| Compound | Space group | System | Method | Result | experiment |
|---|---|---|---|---|---|
| CaTiO3 | R-3 | - | DFT-HSE06 | theoretical energy band gap 5.48 eV | CaTiO3 (Pnma): band gap 3.3 eV (powder, diffuse reflectance) |
| TaNbS2Cl2 | P3m1 | - | vdW-DF-cx | theoretical energy band gap 0.76 eV | - |
| delafossite CuCoO2 | R-3m, no. 166 | - | r2SCAN+U | ΔH_f -1.05 eV per atom | - |
| rhombohedral cesium germanium chloride | R3m, no. 160 | - | DFT-r2SCAN | calculated density 3.20 g/cm³; decomposition energy (negative if stable) -25 meV atom⁻¹; cohesive energy of the solid 3.23 eV per atom | CsGeCl3 (hexagonal): density 3.15 g/cm³ (298 K) |
| double perovskite barium calcium tungstate | Fm-3m, no. 225 | - | DD-r2SCANH with spin-orbit coupling | energy by which the lowest direct gap exceeds the band gap with the DD-r2SCANH functional 0.05 eV | - |
| BaAl2O4 | R3 | - | DFT-r2SCAN | cell volume per atom 15.9 Å3/atom | BaAl2O4 (P6322): volume 14.88 Å³/atom (diffraction) |
| Zr2Pb2C | P-3m1 | - | r2SCAN+rVV10 | energy width of the hyperbolic regime 0.00 eV; C* 3; CIELAB L* 79; a* (+ red, − green) -3; b* 1; smallest principal value of ħω_p 2.15 eV | - |
| RbRh2Sb2 | I4/mmm, no. 139 | - | DFT-PBEsol | electron–phonon coupling constant times mean square phonon energy 50 meV²; ω_log 10.5 meV | - |
| TmAg2AsSe4 | P2, no. 3 | - | DFT-r2SCAN | ΔH_f -0.73 eV per atom | - |
| K3SrNiGe | P4/nmm, no. 129 | - | r2SCAN, for the best-conducting or the mean polarisation | energy of the lowest-lying plasmon mode for the most conducting or the mean polarization 3.71 eV | - |
| CsLiF2 | C2/c, no. 15 | - | DFT-r2SCAN | cell volume per atom 17.7 Å3/atom | volume 17.88 Å³/atom (diffraction) |
| Ni2TaTe2 | C2/m, no. 12 | spin polarization neglected | r2SCAN+rVV10 | calculated density 9.44 g/cm³; cohesive energy of the solid 4.89 eV per atom; DOS at E_F 0.636 per eV per atom | - |
| columbite-type MgV2O6 | Pbcn | gap: G0W0 | the Bethe-Salpeter equation (on r2SCAN's bands, from G0W0's gap) | theoretical energy of the lowest optically active exciton (with E_g from G0W0) 2.99 eV | - |
| LiBeF3 | P-421c | - | r2SCAN+rVV10 | ΔH_f -3.36 eV per atom | LiBeF3 (phase not stated): formation enthalpy -394.8 kcal/mol, or -3.424 eV/atom (298 K) |
| Li9Hg | R-3m, no. 166 | - | DFT-r2SCAN | energy width of the hyperbolic regime 0.00 eV; C* 3; CIELAB L* 96; a* (+ red, − green) -2; b* 3; smallest principal value of ħω_p 5.43 eV | - |
| perovskite-type RbNbO3 | Amm2 | - | DFT-HSE06 | theoretical lowest direct bandgap 4.66 eV | - |
| Ga(NH2)Te | Cmc21, no. 36 | - | HSE06+D3 | ΔH_f -0.45 eV per atom | - |
| HgAlS2 | Pbam, no. 55 | - | r2SCAN+rVV10 | calculated density 5.23 g/cm³; decomposition energy (negative if stable) 26 meV atom⁻¹; cohesive energy of the solid 3.50 eV per atom | - |
| chalcopyrite zinc germanium arsenide | - | - | r2SCAN+rVV10 | hole effective mass in the heaviest direction 0.32 m0; energy separation between the highest and second-highest valence bands at the VBM k-point 0.09 eV; smallest vertical gap to the next band up among states near the conduction band edge 0.65 eV; smallest energy separation to the next band among states near the valence band maximum 0.02 eV | hole mass 0.4 m_e (chalcopyrite) |
| YSn | Pnma, no. 62 | - | DFT-r2SCAN | ΔH_f -0.78 eV per atom | - |
| TlSrPOS3 | Pnma, no. 62 | - | DFT-r2SCAN | pressure coefficient of the mean refractive index 45.34 10⁻³ per GPa; highest photoelastic stress coefficient 36.05 per TPa; max. AOFM for longitudinal acoustic waves 108.64 10⁻¹⁵ s³/kg; max. Brillouin FOM (n⁷p²/ρv) 1587.2 10⁻⁹ m² s/kg | - |
| Zr3V2Ge3B | P63/mcm | - | a learned potential, Reuss's bound at 300 K, on a structure that the potential relaxed and DFT didn't | K_R (300 K, MLIP) 153.4 GPa | - |
| Rb3GeS3 | C2/m, no. 12 | - | r2SCAN+rVV10 | net spin moment 0.00 μB/atom | - |
| germanium dichloride | P41212, no. 92 | - | r2SCAN, averaged at 300 K | mean hole effective mass m_h* 0.58 m0 | - |